Computed values

## orthorhombic ordered Ta0.5Nb0.5Mo4 (Cmmm)
r2SCAN results
enthalpy of formation: -0.09 eV/atom

## beta-GeO8P2Sr
HSE06 results
unit-cell edge length a: 7.916 angstrom
b-axis lattice constant: 5.076 angstrom
lattice parameter c: 7.381 angstrom
volumetric mass density: 3.929 g/cm^3
average nearest-neighbour interatomic distance: 1.638 angstrom
conventional-cell β: 93.69 deg

## YInP2O8 (I-4m2)
LDA results
m_e*: 0.52 m_e

## cubic BaO3P (Fm-3m)
HSE06 results
V/N: 11.8 Å3/atom

## V3Au (Cmmm)
r2SCAN results
V/N: 14.3 Å3/atom
lab value: V3Au (Pm-3m): volume = 15.57 Å³/atom (diffraction)

## orthorhombic Pt2W (Immm), pressure: 8 GPa
r2SCAN results
lowest zone-centre optic mode frequency (negative when imaginary): 115.9 cm⁻¹

## hexagonal AgAs2Ba2Cu (P-6m2)
MS2 results
near-Fermi-level density of states (DOS, window half-width ≈ 0.2 eV): 0.073 states/eV per atom

## rhombohedral ordered Cd0.5Zn0.5O (R3m)
PET-OMat-S (machine-learned potential) results
κ_l,avg (300 K): 7.782 W/(m·K)
300 K lattice thermal conductivity (LTC) transverse to the c axis: 9.400 W/(m·K)
c-axis κ_lat at 300 K: 4.545 W/(m·K)
isotropic average of the lattice thermal conductivity tensor at 300 K in the absence of isotopic disorder: 8.024 W/(m·K)

## HfRuCoGa (F-43m)
PET-OMat-S (machine-learned potential) results
remark: without LO-TO splitting
maximum zone-center phonon frequency (no LO-TO splitting): 213 cm⁻¹

## monoclinic ordered Hf0.5Ti0.5S2 (C2/c)
SOGGA results
remark: doubtful
m_e*: 0.60 m_e

## monoclinic Al2Te3 (Cc), pressure: 1.5 GPa
r2SCAN results
longest Al–neighbour distance in the first coordination sphere: 2.663 angstrom
relative volume variation: -4.750 %

## hexagonal PtSbSr (P-6m2)
r2SCAN results
in-plane ρλ product: 13.67 10⁻¹⁶ Ω m²
c-axis resistivity–mean free path product: 27.71 10⁻¹⁶ Ω m²

## monoclinic K3Lu2Te6Y (C2/m)
SevenNet-0 (machine-learned potential) results
V/N: 35.4 Å3/atom

## trigonal ordered ZrS0.5Se0.5Te (P3m1), uniaxial [11-20] strain of +1.6%
rVV10 results
lowest zone-centre optic mode frequency (negative when imaginary): 18.33 cm⁻¹

## trigonal ordered GaP0.5As0.25Sb0.25 (P3m1)
PBEsol results
remark: without LO-TO splitting
maximum zone-center phonon frequency (no LO-TO splitting): 357 cm⁻¹

## fluorite-type NiSi2
PBEsol results
lowest zone-centre optic mode frequency (negative when imaginary): 309.9 cm⁻¹